Calculated properties

With DFT (PBEsol), we obtain for the cesium mercury phosphide Cs4HgP2 (R-3m) an elastic modulus C13 of 7.01 GPa, an elastic modulus C33 of 32.59 GPa, an elastic modulus C44 of 4.61 GPa, an isotropic Poisson ratio (VRH) of 0.305, a longitudinal acoustic velocity (polycrystalline average) of 2.290 km/s and a S-wave velocity of the polycrystalline material of 1.214 km/s.

With DFT (LDA), we obtain for BP (boron monophosphide) (P63/mmc) a mean atomic volume of 15.3 Å3/atom. When BP (F-43m) is measured, the volume is 11.68 Å³/atom (diffraction).

With PET-OMat-S (machine-learned potential), we obtain for antiperovskite Cr3GaN (Pm-3m) (+2% biaxial strain in the (001) plane) a strain energy per atom of 9.538 meV/atom and a direction-averaged in-plane stress σip (positive for tension) of 6.390 GPa.

Calculations on the lanthanum silver manganese oxide La4AgMnO8 (Cmmm) with PBE+U yield a magnetic moment of 0.00 μ_B/atom.

With PBE+U, we obtain for NaSiVO5 (C2/c) a mean atomic volume of 11.4 Å3/atom.

With PET-OMAD-S+D3(BJ) (machine-learned potential), we obtain for the rubidium lithium sulfide RbLiS (P63/mmc) a Voigt–Reuss–Hill shear modulus of 19.64 GPa, a Hill-averaged Young's modulus of 48.45 GPa, an elastic modulus C11 of 56.11 GPa, an elastic modulus C12 of 21.41 GPa, an elastic modulus C13 of 16.63 GPa and an elastic modulus C33 of 51.84 GPa.

With DFT (r2SCAN), we obtain for the rubidium manganese aluminum fluoride RbMnAlF6 (Imma) a maximum atom-resolved spin moment of 4.630 μ_B.

Calculations on Al2PAs (R3m) with DFT (PBEsol) yield an elastic modulus C13 of 42.20 GPa, an elastic modulus C33 of 153.4 GPa and an elastic modulus C44 of 37.41 GPa.

Calculations on zinc-blende gallium monophosphide (F-43m) with WC yield a calculated lowest direct bandgap of 1.458 eV. When it is measured, the smallest direct gap is 2.9 eV (0 K).

Calculations on the zinc tin sulfide ZnSnS3 (R3c) with revPBE+D3 (remark: doubtful: it includes the strain energy of another functional's geometry) yield an E_f of -0.56 eV per atom.

With PBE+D3(BJ), we obtain for VBrCl (Cm) (+1% strain along [100], no Poisson relaxation) a magnetic moment of 0.00 μ_B/atom.

With PET-MAD-S 1.6+D3(BJ) (machine-learned potential), we obtain for Janus SnSSe (P3m1) (+1.5% biaxial strain in the (0001) plane) a lowest q = 0 optical phonon frequency ν_opt (minus sign if imaginary) of 140.6 cm-1.